First-principles data

When a (0001) slab of Ti<sub>8</sub>P<sub>9</sub> (P-3m1) is calculated with r2SCAN meta-GGA, the surface energy is 0.8 J/m².

When a (021) slab of Cu<sub>2</sub>S (Cmcm) is calculated with r2SCAN meta-GGA, the surface energy is 0.3 J/m².

We ran r2SCAN meta-GGA on WSi2P4 (R3m) and found that its r2SCAN electronic dielectric constant is 12.00.

We ran G0W0 with spin-orbit coupling on BaAu<sub>2</sub>O<sub>2</sub> (I4<sub>1</sub>/amd) and found that its calculated energy gap is 2.6 eV.

When Pd3Te2 (Cmcm) is calculated with r2SCAN meta-GGA, the V/N is 20 A^3/atom.

We ran r2SCAN meta-GGA on KSrTiTaN<sub>4</sub> (P4/nmm) and found that its rigidity modulus is 45 GPa and its Young's modulus E is 118 GPa.

When Zr<sub>6</sub>Al<sub>4</sub>N<sub>3</sub> (C2/m) is calculated with r2SCAN meta-GGA, the V/N is 16 A^3/atom.

We ran rev-vdW-DF2 on BO (R-3m) and found that its ρ is 1.75 g/cm^3 and its energy relative to competing phases is 268 meV per atom.

We ran an estimate of Ce³⁺'s light (r2SCAN+U ΔSCF and a learned potential's force constants, scaled to measurement) on Ba<sub>3</sub>CaMgSi<sub>2</sub>N<sub>6</sub> (P-1) and found that its est. Ce(III) 5d-to-4f transition energy in emission is 1.00 eV.

When Ba<sub>4</sub>LaSbSe<sub>4</sub> (I4/m) is calculated with r2SCANh, the net magnetization is 0.0 μ_B/atom.

When Ag<sub>2</sub>Mg<sub>7</sub>SnTe<sub>10</sub> (P2) is calculated with HSE06 hybrid DFT, the calculated energy gap is 1.1 eV.

When In2Ti3Cl8 (R3m) is calculated with r2SCAN+rVV10, the E<sub>f</sub> is -1.6 eV per atom.

We ran HSE06 hybrid DFT on LaAlN<sub>2</sub> (I-42d) and found that its calculated min. direct gap is 3.39 eV and its calculated electronic band gap E<sub>g</sub> with SOC included is 3.17 eV.

We ran DD-r2SCANH with spin-orbit coupling on CaAl<sub>2</sub>As<sub>2</sub> (P6<sub>3</sub>/mmc) and found that its bandgap difference (lowest direct − fundamental, DD-r2SCANH) is 1.09 eV.

When RbNaTiGeO<sub>5</sub> (Aem2) is calculated with r2SCAN meta-GGA, the rigidity modulus is 30 GPa and the Young's modulus E is 77 GPa.

When AgBe2AlTe4 (001) (I-42m, No. 121) is calculated with r2SCAN+rVV10, the surface energy is 0.6 J/m².

We ran r2SCAN meta-GGA on v<sub>N</sub><sup>0</sup> in Hf<sub>13</sub>Mo<sub>3</sub>N<sub>16</sub> (R3m) (N-rich chemical potentials) and found that its formation enthalpy is 1.2 eV.

When ScTi<sub>2</sub>V<sub>3</sub>Ga<sub>3</sub>C<sub>3</sub> (Cmc2<sub>1</sub>) is calculated with r2SCAN meta-GGA, the compression modulus is 155 GPa.

When VCr<sub>2</sub>C<sub>2</sub> (Cmcm) is calculated with r2SCAN meta-GGA, the ρ is 6.18 g/cm^3, the energy relative to competing phases is 79 meV per atom and the D(E<sub>F</sub>) is 0.60 per eV per atom.

When a (001) slab of Y<sub>2</sub>CdGa<sub>3</sub>Ge (P2<sub>1</sub>/m) is calculated with r2SCAN meta-GGA, the surface energy is 0.7 J/m².

In experiments on Sr2CaMoO6 (P21/c), the optical gap is 2.7 eV (at room temperature, from the onset of optical absorption). When Sr<sub>2</sub>CaMoO<sub>6</sub> (P2<sub>1</sub>/c) is calculated with DD-r2SCANH with spin-orbit coupling, the calculated energy gap is 4.6 eV.

When CsKNaPO<sub>4</sub> (P2<sub>1</sub>3) is calculated with HSE06 hybrid DFT, the calculated min. direct gap is 5.75 eV.

We ran r2SCAN meta-GGA on Ba<sub>2</sub>Ti<sub>3</sub>NbAs<sub>4</sub>O<sub>2</sub> (Cmmm) and found that its largest local moment is 0.47 μB, its saturation magnetization is 0.00 T, its absolute value of the spin polarization at E<sub>F</sub> is 0.00 % and its min(E<sub>non</sub>-FM) − E<sub>FM</sub> is -30 meV per magnetic atom.

When Mg<sub>16</sub>Pt<sub>9</sub> (F-43m) is calculated with r2SCAN meta-GGA, the V/N is 18 A^3/atom.